Simulation summary

Pd3AgCu2Sn2 (Pm)
functional: revPBE+SOC
average DOS within approximately ±0.4 eV of the Fermi level: 0.391 states/eV per atom

K2CdZnBi2 (11-20) surface (P-6m2), 9.6 Å thick
functional: r2SCAN
CBM depth below vacuum: 3.07 eV

Ga3P2As (P3m1), Al_Ga (next to 4 P), substitution level 1/12
functional: PBEsol
remark: doubtful
substitutional energy: -0.33 eV

ordered IrIn1.25Ga0.75 (P-43m), Ge_Ga, substitution level 1/6
functional: r2SCAN
substitutional energy: 0.34 eV

Sn2Si3C2Ge3 (Cm)
functional: PET-OMat-S (machine-learned potential)
volume per atom: 19.1 A^3/atom

KMnS2 (001) surface (C2/c), 4.9 Å thick
functional: PBE
E_vac − E_VBM: 3.86 eV

Mo (Im-3m)
functional: r2SCAN
volume per atom: 15.6 A^3/atom
measured: volume 15.58 Å³/atom (diffraction)

Al2PAs (R3m), S substituting for As, under +1.5% of biaxial strain in the (0001) plane ({111} on the underlying cubic axes), 1 in 7
functional: LDA
substitutional energy: -0.19 eV

α-Sr3P2O8
functional: PBEsol+D3
theoretical largest eigenvalue gap in the neighborhood of the Fermi level: 5.510 eV
theoretical energy of the lowest unoccupied state relative to the highest occupied state: 5.510 eV

orthorhombic tungsten phosphide (100) surface, 5.8 Å thick
functional: SevenNet-0 (machine-learned potential)
γ_surf: 1.87 J/m^2

CoPd, (11-20)-oriented slab, approximately 8 Å thick, with Pt on the outermost Pd sites
functional: PBEsol
net magnetization: 1.14 μB/atom

ScIn2AlO6 (R3)
functional: r2SCAN
theoretical largest eigenvalue gap in the neighborhood of the Fermi level: 3.231 eV
theoretical energy of the lowest unoccupied state relative to the highest occupied state: 3.231 eV

TiNb2CN2 (010) surface (Imm2), 8.7 Å thick
functional: PBE
electron work function: 3.12 eV

CuPt-ordered Ga2PAs (R3m), neutral As-on-Ga antisite (next to 3 As and 1 P), 28-atom cell
functional: LDA
theoretical energy of the lowest unoccupied state relative to the highest occupied state: 0.036 eV

alpha-Zr (P63/mmc), (11-20) surface, 8.0 Å film
functional: r2SCAN
electron work function: 3.07 eV
measured: Zr (P63/mmc): work function 4 eV (polycrystal, preferred literature value)

GeSi4C (P3m1), (11-20) surface, 3.6 Å film
functional: PBE
remark: doubtful: it includes the strain energy of another functional's geometry
γ_surf: 0.65 J/m^2

Li3Ga2 (0001) surface (R-3m), 9.2 Å thick
functional: LDA
average DOS within approximately ±0.2 eV of the Fermi level: 0.482 states/eV per atom

Na4Li2CdCl8 (I4/mmm)
functional: LDA
theoretical electronic band gap: 3.84 eV

gallium(II) sulfide (R-3m)
functional: PBE+D3(BJ)
theoretical electronic band gap: 1.48 eV
measured: GaS (3-layer polytype, R-3m): band gap 2.55 eV (film, room-temperature photoluminescence)

HgSn3 (P63/mmc), (0001) surface, 11.0 Å film
functional: r2SCAN
remark: doubtful: it includes the strain energy of another functional's geometry
γ_surf: 0.30 J/m^2

SnGeHf2O6, two-dimensional crystal
functional: PBE0@PBE
remark: doubtful
CBM depth below vacuum: 1.89 eV

Sn3Si4 (R3m), Al substituting for Si (site 1 of 8), 12.5% Al
functional: r2SCAN
average DOS within approximately ±0.4 eV of the Fermi level: 0.168 states/eV per atom

TaTi3Si4 (Pmmm), Ge substituting for Si (site 2 of 2), 1 in 16
functional: PBEsol
substitutional energy: 0.28 eV

stannic oxide (100) surface (I4/m), 10.8 Å thick
functional: PBE
CBM depth below vacuum: 6.55 eV
measured: SnO2 (rutile, P42/mnm): electron affinity 4.5 eV (approximate, from conduction band minimum versus vacuum)

tantalum monocarbide, (110)-oriented slab, ≈10-Å-thick layer
functional: PBE
lattice parameter a: 3.167 Å
b: 4.479 Å
average nearest-neighbour interatomic distance: 2.173 Å
thickness excluding van der Waals radii: 7.948 Å

InGaAl3B3N8 (Pm)
functional: PBEsol
volume per atom: 9.2 A^3/atom

cadmium metagermanate (R-3c)
functional: HSE06@PBE
theoretical electronic band gap: 2.74 eV

Sc2AlN3 (I4/mmm), (110) surface, 11.0 Å film
functional: PBE
γ_surf: 0.97 J/m^2

WMoTe4 (Cm), sheet, 4 layers
functional: HSE06@PBE
remark: doubtful
CBM depth below vacuum: 3.55 eV

lithium metatitanate (010) surface (Immm), 7.9 Å thick
functional: rigid-ion Morse (force field)
γ_surf: 1.23 J/m^2

MoReSn2S8 (P3m1), neutral S_Sn (site 2 of 2), 36-atom host supercell, chemical potentials taken from the elemental phases
functional: LDA
remark: doubtful: it includes the strain energy of another functional's geometry
E_form: 1.09 eV

lithium tetrafluoroaluminate (110) surface (P-43m), 11.7 Å thick
functional: AM05
remark: doubtful
electron work function: 9.66 eV